According to r2SCAN, B1 HfN has a volume of 11.5 Å³/atom. When it is measured, the volume is 11.53 Å³/atom (diffraction).
According to SevenNet-l3i5 (machine-learned potential), rock-salt ZrN (Fm-3m, #225) (-1.6% strain applied along the [110] axis) (remark: without LO-TO splitting) has a top optical phonon of 468 cm-1.
At the MACE-MPA-0 (machine-learned potential) level, hexagonal LaScO3 (P6_3/mmc, #194) (+2% strain applied along the [0001] axis) shows an energy relative to the unstrained cell of 2.609 meV/atom and a uniaxial stress, positive in tension of 2.716 GPa.
According to rev-vdW-DF2, orthorhombic ordered W0.5Mo0.5S3 (Amm2, #38) has a volume of 21.2 Å³/atom.
At the rSCAN level, monoclinic Sn3S2Se (C2/m, #12) (+2% strain applied along the [001] axis) shows a calculated smallest direct gap of 0.411 eV.
According to LDA, rock-salt GaN has a density of 7.585 g/cm³, a mean distance to the nearest neighbour of 2.093 Å, a lattice constant a of 4.185 Å and a shortest distance from Ga to another atom of 2.093 Å. Experimentally, GaN (P63mc) has a density of 6.095 g/cm³.
According to PBE, rhombohedral ScAuF4 (R-3m, #166) (remark: doubtful) has a hole mass (harmonic mean over directions) of 4.650 m_e.
According to LDA, trigonal Hg6S5Se (P3m1, #156) has a volume of 25.3 Å³/atom.
At the PBEsol level, FePdNi6 (P4/mmm) (+4.5% biaxial strain in the (001) plane) shows a strain normal to the (001) plane of -5.676 %.
At the rev-vdW-DF2 level, orthorhombic Cd2GaTaAs4 (Pmm2, #25) shows an energy of formation of 0.01 eV/atom.
According to PBE, an ultrathin sheet of ordered W0.5Mo0.5Te2 (+2.4% in-plane biaxial strain) (remark: doubtful) has a density of states within about 0.2 eV of the Fermi level of 0.169 states/eV per atom.
According to MACE-MPA-0 (machine-learned potential), orthorhombic Ge2N2O (Cmc2_1, #36) (-1.5% axial strain along [001] at fixed cross-section) has an energy relative to the unstrained cell of 2.074 meV/atom and a uniaxial stress, positive in tension of -3.148 GPa.
At the GFN1-xTB (tight binding) level, Bi6TeSe5 (P3m1) (remark: without LO-TO splitting) shows a top optical phonon of 218 cm-1.
At the PBE level, monoclinic Au6STeCl2 (C2, #5) shows a density of 9.810 g/cm³, a mean distance to the nearest neighbour of 2.560 Å, a lattice constant a of 6.991 Å, a lattice constant b of 7.101 Å, a lattice constant c of 9.638 Å and a β of the conventional cell of 92.09 °.
At the PBE level, trigonal SiC (P3m1, #156) (+2% strain applied along the [0001] axis) shows a hole mass (harmonic mean over directions) of 0.619 m_e. As measured, SiC (6H, P63mc) has a hole mass of 1 m_e (p-type, Hall measurements).
At the PBEsol level, MnP-type PdGe shows a volume of 15.8 Å³/atom. In experiments on PdGe (Pnma), the volume is 15.75 Å³/atom (diffraction).